Computed values

| Compound | Symmetry | System | experimental value | Method | Remark | Result |
|---|---|---|---|---|---|---|
| beta-Si3N4 | - | +3.6% equibiaxial strain in (0001), other strain components zero | - | SevenNet-l3i5 (machine-learned potential) | - | strain energy Es 45.52 meV/atom; mean in-plane stress (negative in compression) 17.85 GPa |
| tetragonal MnNiAgCd | P4mm, No. 99 | in the unit cell of MnNiAgGa | - | PBE | - | mean NN distance 2.620 Å; avg. NN distance at the Cd site (12 neighbors) 2.740 Å |
| monoclinic ordered In0.25Ga0.75Se | Cm, No. 8 | +0.8% biaxial strain parallel to (100) | - | rev-vdW-DF2 | - | strain energy Es 0.851 meV/atom; mean in-plane stress (negative in compression) 0.725 GPa |
| trigonal PbSi5C6 | P3m1, No. 156 | - | - | MACE-MPA-0 (machine-learned potential) | - | volume per atom 11.8 Å³ per atom |
| cubic Tl6NI3 | Fm-3m, No. 225 | - | - | PET-MAD-S 1.6 (machine-learned potential) | without LO-TO splitting | ω_max(Γ) 120 cm^-1 |
| orthorhombic ordered InP0.25As0.75 | Cmm2, No. 35 | - | - | GFN1-xTB (tight binding) | without LO-TO splitting | ω_max(Γ) 332 cm^-1 |
| tetragonal Sr2TiRuO6 | I4/m, No. 87 | +2.4% equibiaxial strain in (001), other strain components zero | - | SevenNet-0 (machine-learned potential) | - | strain energy Es 14.09 meV/atom; mean in-plane stress (negative in compression) 7.217 GPa |
| KLi4NbO5 | P-1 | - | - | PBEsol | - | volume per atom 10.8 Å³ per atom |
| rhombohedral ordered Zn0.5Cd0.5Ge0.5Si0.5O3 | R3, No. 146 | - | - | WC | - | electron band mass 0.25 mₑ |
| monoclinic PdNi3 | C2/m, No. 12 | - | - | MACE-MPA-0 (machine-learned potential) | - | lowest optical-branch frequency at the BZ center (negative for an imaginary mode) 117.8 cm^-1 |
| trigonal W3ZrS3Se5 | P3m1, No. 156 | - | - | GFN1-xTB (tight binding) | - | Voigt–Reuss–Hill shear modulus 28.99 GPa; VRH Young's modulus 74.04 GPa; C11 157.8 GPa; C12 42.64 GPa; C13 14.52 GPa; C33 78.28 GPa |
| cubic Ag3Zn | Pm-3m, No. 221 | - | - | rev-vdW-DF2 | without LO-TO splitting | ω_max(Γ) 168 cm^-1 |
| tetragonal TiWRu2 | P4/mmm, No. 123 | -3% biaxial strain parallel to (001) | - | PBE | - | N(E) within ~0.2 eV of EF 0.682 states/eV per atom; average electron speed at the Fermi level 4.996 10⁵ m/s; mean in-plane stress (negative in compression) -10.37 GPa |
| cubic Si4GeC3 | P-43m, No. 215 | -0.5% strain applied along the [111] axis | - | optB86b-vdW | doubtful | N(E) within ~0.2 eV of EF 0.113 states/eV per atom |
| cubic YB6 | Pm-3m, No. 221 | - | bulk modulus 165.9 GPa (cubic CaB6-type, 300 K, synchrotron X-ray diffraction in diamond anvil cell) | PBEsol | - | bulk modulus 178 GPa |
| tetragonal BaRu2P2 | I4/mmm, No. 139 | - | - | revPBE | - | formation energy from the elements -0.96 eV/atom |
| WCr3O8 | Pm | -1% biaxial strain in the (001) plane | - | PBE | - | N(E) within ~0.4 eV of EF 0.327 states/eV per atom; spin polarisation near the Fermi level 78.13 %; largest single-site spin moment (m_max) 2.119 μB; strain energy Es 1.423 meV/atom; mean in-plane stress (negative in compression) -2.131 GPa |
| HgZnTe2 | P-4m2 | -0.75% uniaxial strain along [110] | - | PBEsol | without LO-TO splitting | ω_max(Γ) 175 cm^-1 |
| cubic EuCdTi2O6 | Fm-3m, No. 225 | P = 12 GPa | - | PBEsol | - | volume per atom 10.9 Å³ per atom |
| monoclinic ordered Sc0.25Al0.75N | Cm, No. 8 | - | - | PET-OMAD-S (machine-learned potential) | - | volume per atom 11.3 Å³ per atom |
| trigonal AuAlTe2 | P3m1, No. 156 | - | - | SevenNet-0 (machine-learned potential) | - | formation energy from the elements -0.30 eV/atom |
| orthorhombic CaF2 | - | - | CaF2 (Fm-3m): volume 13.59 Å³/atom (298 K, diffraction) | PET-MAD-S 1.6+D3(BJ) (machine-learned potential) | - | volume per atom 12.1 Å³ per atom |
| ZrTi2S6 | P-3m1 | on the lattice of ZrSn2S6 | - | HSE06 | doubtful: the step to a band edge, which was taken from another method's bands, may not hold here | theoretical band gap 1.16 eV |
| hexagonal NbMoCo6 | P-6m2, No. 187 | - | - | SevenNet-0 (machine-learned potential) | - | formation energy from the elements -0.14 eV/atom |